mBJ predicts that AlHg2AgSe4 (I-42m, #121) has a calculated band gap of 0.95 eV.

LAK predicts that In2Ag (Fm-3m, #225) (lattice parameters set to CuIn2 values) has a density of states within about 0.2 eV of the Fermi level of 0.320 states/eV per atom and a mean Fermi velocity of 13.44 10⁵ m/s.

DFT (r2SCAN) predicts that InAg5Ge (P4/mmm, #123) has a volume of 18.8 Å³/atom.

HSE12s predicts that AuMoZr2 (Fm-3m, #225) has a calculated band gap of 0.00 eV.

DFT (r2SCAN) predicts that PtTa (P4/nmm, #129) ((100) in-plane biaxial strain of -3%) has a lattice constant c of 5.791 Å, a density of 19.05 g/cm³, a mean distance to the nearest neighbour of 2.692 Å, a shortest distance from Ta to its first shell of neighbours of 2.692 Å, a longest distance from Ta to its first shell of neighbours of 3.488 Å and a strain normal to the (100) plane of 4.259 %.

r2SCAN+D3(BJ)-ATM predicts that scheelite-type LuAsO4 has a lowest optical phonon at the zone centre (negative if imaginary) of 121.7 cm⁻¹, a mean electronic relative permittivity of 3.789, a long-wavelength refractive index (mean over directions) of 1.947 and a birefringence (extraordinary less ordinary index) of -0.045.

DFT-PBEsol predicts that BiAgCu (P63mc, #186) (remark: without LO-TO splitting) has a highest zone-center phonon of 173 cm-1.

PET-OMat-S+D3(BJ) (machine-learned potential) gives P2S (P21/m) (remark: without LO-TO splitting) a highest zone-center phonon of 494 cm-1.

PET-MAD-S 1.6 (machine-learned potential) predicts that CTiV (P-3m1, #164) ((2,2) superlattice) has a bulk modulus of 160 GPa.

DFT-PBEsol predicts that Ti2ZrScSb2 (I4mm, #107) has a density of states within about 0.2 eV of the Fermi level of 0.816 states/eV per atom, a shear modulus (Hill average) of 56.26 GPa, a Young's modulus (Hill average) of 144.8 GPa, an elastic constant C11 of 153.2 GPa, an elastic constant C12 of 94.97 GPa and an elastic constant C13 of 80.70 GPa.

TM gives rhombohedral BiAlO3 (R3c) (+0.8% biaxial strain in the (11-20) plane) an energy relative to the unstrained cell of 1.037 meV/atom and a mean in-plane stress, positive in tension of 2.309 GPa.

DFT-PBEsol predicts that Li2KAs (Pmmn, #59) has a formation energy of -0.59 eV/atom.

HSE12s predicts that Sc3S4 (C2/m, #12) has a volume of 20.0 Å³/atom.

DFT (r2SCAN) predicts that ZrPdAgSn (F-43m) has a density of 9.436 g/cm³, a mean distance to the nearest neighbour of 2.894 Å, a lattice constant a of 6.684 Å and a mean distance from the Ag site to its 8 nearest neighbours of 2.894 Å.

DFT (r2SCAN) gives SnMgO3 (P21/m, #11) (-0.8% uniaxial strain parallel to [010]) a lowest optical phonon at the zone centre (negative if imaginary) of 93.37 cm⁻¹.

r2SCAN+rVV10 gives 2H-MoTe2 (P63/mmc) (+1.5% shear strain between [1-100] and [0001]) a lowest optical phonon at the zone centre (negative if imaginary) of 23.08 cm⁻¹.

DFT-PBEsol gives MoHf3CN3 (Amm2, #38) a volume of 11.2 Å³/atom.

DFT (r2SCAN) gives Cd5S4Te (P3m1) (on the lattice of Hg5S4Te) (remark: doubtful: the gap is so narrow that the bands may be crossed or inverted) a calculated band gap of 0.14 eV. Experimentally, CdS0.8Te0.2 (alloy, wurtzite, P63mc) has an optical gap of 2.0 eV (film, direct allowed transition, optical transmission).

PBEsol+D3(BJ) predicts that Al4InPAs4 (R3m, #160) has a calculated smallest direct gap of 1.158 eV.

DFT-PBEsol predicts that SnSrO3 (C2/m, #12) has a volume of 14.9 Å³/atom. In the lab, SnSrO3 (Pnma) shows a volume of 13.13 Å³/atom (diffraction).

r2SCAN+rVV10 predicts that Sc2N (I41/amd) has a density of states within about 0.2 eV of the Fermi level of 0.929 states/eV per atom.

HSEsol predicts that ZnCuAgSc (F-43m, #216) has a calculated band gap of 0.00 eV.

DFT-PBEsol predicts that AuCo3Ca2 (R-3m, #166) ((10-10) in-plane biaxial strain of -2%) has a density of states within about 0.2 eV of the Fermi level of 0.842 states/eV per atom, a spin polarisation near the Fermi level of -52.55 %, a largest spin moment on one atom of 1.378 μB, an energy relative to the unstrained cell of 7.065 meV/atom and a mean in-plane stress, positive in tension of -3.548 GPa.

vdW-DF-cx gives Mg2IrAl3 (R-3m) a volume of 16.9 Å³/atom.